- trigonal CoAs2O6 (P-31m): DFT-HSE06 (remark: not the ground state) formation enthalpy -1.36 eV/atom
- tetragonal CsRbMg2P2 (P4mm): vdW-DF-cx volume per atom 27.7 A^3/atom
- trigonal Cd2Hg2SSe3 (P3m1): mTASK directionally averaged hole effective mass (harmonic mean) 0.210 mₑ
- triclinic Si3CO8 (P1): DFT-PBEsol mean C–neighbor distance (4 nearest neighbors) 1.385 Å
- Au (Fm-3m): PET-OMat-S (machine-learned potential) volume per atom 17.9 A^3/atom; vs measured: volume = 16.96 Å³/atom (diffraction)
- monoclinic Sc2Hf2O7 (C2/m): DD-r2SCANH calculated direct band gap 7.375 eV
- rhombohedral MgCu4S3Te2 (R3m): DFT-PBEsol lowest ω_opt(Γ) (< 0 if imaginary) 14.19 1/cm
- BaSr2ZnSi2O8 (P-3m1), -1.5% biaxial strain in the (11-20) plane: rigid-ion Morse (force field) E_strained − E_unstrained 3.909 meV per atom, direction-averaged in-plane stress σip (positive for tension) -3.224 GPa